Simulation summary

Ge3Sc2Se3Te3 (space group R3m), pressurized to 4 GPa
functional: LDA
calculated VBM–CBM gap: 0.00 eV

Nb2ReS3Se3 (space group Cm)
functional: rVV10
density of states N(E) averaged over approximately EF ± 0.2 eV: 0.416 states/eV per atom

HfNiGe (space group P21/m)
functional: PET-OMat-S (machine-learned potential)
G_VRH: 72.19 GPa
E_VRH: 187.7 GPa
total energy with respect to the Pnma structure: 6.36 meV atom⁻¹
Voigt-Reuss-Hill Poisson ratio ν_VRH: 0.300
polycrystalline longitudinal sound velocity: 4.759 km s⁻¹
shear sound speed (polycrystalline): 2.545 km s⁻¹

Fe3Ir13 (space group Amm2)
functional: PET-OMat-S (machine-learned potential)
G_VRH: 176.1 GPa
E_VRH: 365.2 GPa
Voigt-Reuss-Hill Poisson ratio ν_VRH: 0.037
polycrystalline longitudinal sound velocity: 4.312 km s⁻¹
shear sound speed (polycrystalline): 2.990 km s⁻¹
θD from elastic constants: 401.2 K

Ba2AlTaO6 (space group Fm-3m)
functional: HSE
density: 7.633 g/cm^3
⟨dNN⟩: 2.145 angstrom
a-axis lattice constant: 7.955 angstrom
mean bond length between the Al site and its 6 nearest neighbours: 1.974 angstrom

TlGaTe2 (space group I4/mcm)
functional: GGA-PBEsol
cell volume per atom: 29.5 A^3/atom
experimental value: volume = 30.48 Å³/atom (diffraction)

cubic BaSi2
functional: HSE
cell volume per atom: 25.2 A^3/atom
experimental value: BaSi2 (P-3m1): volume = 25.20 Å³/atom (diffraction)

GaAl5SbAs5 (space group Pmm2)
functional: PBEsol+D3(BJ)
calculated VBM–CBM gap: 0.92 eV

Sr2MgTe3 (space group P-3m1), P3m1 order with 33% unlike pairs
functional: LDA
remark: doubtful: it includes the strain energy of another functional's geometry
configurational energy relative to the ordered P-3m1 structure containing 33% unlike pairs: -0.010 meV atom⁻¹

ReIr8 (space group I4/mmm)
functional: vdW-DF-cx
density of states N(E) averaged over approximately EF ± 0.2 eV: 0.743 states/eV per atom

CsLiZrF6 (space group P-31c)
functional: TPSS
remark: doubtful: it includes the strain energy of another functional's geometry
ΔE vs. P312 order: -0.145 meV atom⁻¹

MgNa2SiSe4 (space group I-42m)
functional: LDA
cell volume per atom: 26.3 A^3/atom

MoRh3Al2 (space group P4/mmm), -1.5% axial strain in the [001] direction
functional: r2SCAN-L
remark: doubtful: the average over energy may be far from the value at the Fermi level itself, and can even change the other way
density of states N(E) averaged over approximately EF ± 0.2 eV: 0.357 states/eV per atom

HfFeAl5 (space group P4/mmm), -1.2% (110) biaxial strain
functional: rMS-RPBEl
remark: doubtful: the average over energy may be far from the value at the Fermi level itself, and can even change the other way
density of states N(E) averaged over approximately EF ± 0.2 eV: 0.393 states/eV per atom

MnZn3S2Te2 (space group R-3m)
functional: r²SCAN
cell volume per atom: 20.1 A^3/atom

Ti6C (space group P-31m)
functional: LDA
cell volume per atom: 14.9 A^3/atom

InIrLi2 (space group I4/mmm)
functional: GGA-PBEsol
remark: doubtful
density of states N(E) averaged over approximately EF ± 0.2 eV: 0.375 states/eV per atom
mean carrier speed at the Fermi energy: 7.184 10⁵ m/s

Zn3Sb2 (space group C2/m), -1.2% biaxial strain in the (010) plane
functional: r2SCAN-L
density of states N(E) averaged over approximately EF ± 0.2 eV: 0.036 states/eV per atom

Cd3Zn2Se2Te3 (space group R3m)
functional: GGA-PBEsol
E_f: -0.45 eV per atom

4H-SnS2, +1% axial strain in the [11-20] direction
functional: HSE06+D3
calculated lowest direct band-gap energy E_dir: 2.522 eV
optical transition energy (median): 6.724 eV
strain energy: 0.845 meV atom⁻¹
tension-positive uniaxial stress: 1.179 GPa
experimental value: unstrained SnS2 (CdI2 type, P-3m1): smallest direct gap = 2.88 eV (single crystal, forbidden direct transitions, optical absorption)

MgSiN2 (space group Cm)
functional: evGW0@r2SCAN
calculated lowest direct band-gap energy E_dir: 4.388 eV
experimental value: MgSiN2 (Pna21): smallest direct gap = 6.35 eV (film, optical transmittance)

Ge4SnSTe2Se2 (space group C2/m)
functional: r²SCAN
cell volume per atom: 25.2 A^3/atom

Ca2GeAs2 (space group Cmc21)
functional: PET-OMat-S (machine-learned potential)
lowest q = 0 optical phonon frequency ν_opt (minus sign if imaginary): 57.19 1/cm

FeCu2Ga3 (space group P4/mmm)
functional: PET-OMat-S (machine-learned potential)
remark: without LO-TO splitting
highest phonon wavenumber at q = 0 (without LO–TO splitting): 230 1/cm